Computed values

| compound | space group | system | method | remark | result | lab value |
|---|---|---|---|---|---|---|
| CaLuZn | I4mm | - | HSE06 | - | lowest ω_opt(Γ) (< 0 if imaginary) 110.1 1/cm | - |
| HgSbAs | P3m1 | - | PET-OMAD-S (machine-learned potential) | - | second-order elastic constant C44 16.39 GPa; Poisson's ratio (Voigt–Reuss–Hill average) 0.345; vL (polycrystal) 2.449 km/s; transverse elastic wave velocity in the polycrystal 1.191 km/s; Debye temperature from elastic constants 136.2 K | - |
| CsCl-type rhodium aluminide | - | uniaxial strain ε = -2% along [110] | PET-OMat-S (machine-learned potential) | - | lowest ω_opt(Γ) (< 0 if imaginary) 260.2 1/cm | - |
| ordered Cd0.5Zn0.5Se | Pmc2_1 | - | HSE06 | - | lowest ω_opt(Γ) (< 0 if imaginary) 39.46 1/cm | - |
| CsI2 | C2/m | - | PBEsol | - | theoretical band gap Eg 1.68 eV | - |
| TaTiCSe2 | P3m1 | - | r2SCAN+D3(BJ) | - | density 7.921 g/cc; mean nearest-neighbour distance 2.359 Å; lattice parameter along the a axis 3.287 Å; unit-cell edge length c 8.935 Å; average distance from the Ti site to its 3 nearest neighbors 2.238 Å | - |
| Li2TiF6 | P-31m | - | r2SCAN | - | cell volume per atom 10.0 A^3/atom | Li2TiF6 (P42/mnm): volume = 10.64 Å³/atom (diffraction) |
| RuV3N | Pm-3m | - | PBEsol | without LO-TO splitting | top zone-centre optical mode 745 1/cm | - |
| IrGe | P213 | - | r2SCAN | - | lowest ω_opt(Γ) (< 0 if imaginary) 89.08 1/cm | - |
| MoTi5 | P-1 | - | EAM (force field) | - | cell volume per atom 17.4 A^3/atom | - |
| post-perovskite magnesium metagermanate | - | - | PET-MAD-S 1.6+D3(BJ) (machine-learned potential) | - | cell volume per atom 9.0 A^3/atom | MgGeO3 (C2/c): volume = 10.88 Å³/atom (293 K, diffraction) |
| Mo2WTaP4 | Fmm2 | - | MS0 | - | D(E) averaged from about 0.2 eV below to about 0.2 eV above EF 0.386 states/eV per atom | - |
| wurtzite cadmium(II) selenide | P6_3mc | -1.5% isotropic strain within the (11-20) plane | GLLB-SC | - | theoretical minimum vertical band gap 1.455 eV | unstrained CdSe (hexagonal, P63mc): band gap = 1.74 eV |
| GeSSe | P2_1/c | - | PET-OMAD-S+D3(BJ) (machine-learned potential) | - | ΔEf -0.30 eV per atom | - |
| In2ZnCu2Se3S2 | Cm | - | r2SCAN | - | average distance from the Zn site to its 4 nearest neighbors 2.437 Å | - |
| ZnN6 | P2_1/c | uniaxial strain ε = -1.5% along [010] | HSE06+D3(BJ) | - | theoretical minimum vertical band gap 5.403 eV | - |